| Formula | Space group | Case | Functional | Volume [Å³/atom] | experiment |
|---|---|---|---|---|---|
| InGaO3 | R3c, No. 161 | +3% uniaxial strain parallel to [0001] | MACE-MPA-0 (machine-learned potential) | 11.6 | unstrained InGaO3 (P63/mmc): volume 11.42 Å³/atom (diffraction) |